1. SrLaFe2O5 in P4/mmm, tetragonal: r2SCAN+rVV10 mean atomic volume 13 Å³/atom
2. V2Ti3Si4 in P2_1/c, monoclinic, +1.5% biaxial strain in the (001) plane: r²SCAN mean atomic volume 15 Å³/atom
3. NiPbH6 in R-3m, rhombohedral: r²SCAN mean atomic volume 9 Å³/atom
4. Ti2ZrSe4Te2 in P-3m1, trigonal: vdW-DF2 mean atomic volume 28 Å³/atom
5. La4AsP2Se in P2/m, monoclinic: r²SCAN mean atomic volume 28 Å³/atom
6. CuIn2Bi in R3m, rhombohedral, at 1.5 GPa: MACE-MPA-0 (machine-learned potential) mean atomic volume 25 Å³/atom
7. LuCuO3 in Pm-3m, cubic: TM mean atomic volume 10 Å³/atom
8. Ti3Ru2Ga3 in P-62m: GGA-PBEsol mean atomic volume 15 Å³/atom
9. AlCuF6 in R-3: GGA-PBEsol mean atomic volume 11 Å³/atom
10. CuSn2Te3 in Immm, orthorhombic: PET-OMAD-S (machine-learned potential) mean atomic volume 26 Å³/atom
11. Mg5S4Te in I-4, tetragonal: LDA mean atomic volume 24 Å³/atom
12. MgFePd6 in P4/mmm, +2% biaxial strain in the (001) plane: PET-OMat-S (machine-learned potential) mean atomic volume 15 Å³/atom
13. Tb2Ni2Sn in P4/mbm: GGA-PBE mean atomic volume 20 Å³/atom
14. Ca3Sc3Si2TaO14 in P321: HSE06 mean atomic volume 13 Å³/atom
15. Cd2Zn4SeTe5 in P3m1, trigonal: PET-OMat-S (machine-learned potential) mean atomic volume 31 Å³/atom
16. Cs2PbHgCl6 in Fm-3m, cubic, -1.2% uniaxial strain along [111]: HSE06 mean atomic volume 33 Å³/atom
17. HfCo2Sn in P4_2/mmc, tetragonal, no spin: GGA-PBEsol mean atomic volume 15 Å³/atom; vs experiment: HfCo2Sn (Fm-3m): volume = 15.03 Å³/atom (diffraction)
18. SrPtAl in P213: BEEF-vdW mean atomic volume 26 Å³/atom
19. LaAu2CdGa2 in P-3m1: TM (remark: doubtful: the cell isn't fully relaxed) mean atomic volume 21 Å³/atom
20. Sn2WMoSe8 in P3m1: r2SCAN+rVV10 mean atomic volume 23 Å³/atom
21. Nb2Co7 in C2/m, monoclinic, at 10 GPa: GGA-PBEsol mean atomic volume 11 Å³/atom
22. MgCdSe2 in I-42d, tetragonal: SOGGA mean atomic volume 27 Å³/atom
23. La2Pd4Pt2Al in C2/m, monoclinic: GGA-PBEsol mean atomic volume 18 Å³/atom
24. GeSiO4 in Cc, monoclinic: MACE-MPA-0 (machine-learned potential) mean atomic volume 19 Å³/atom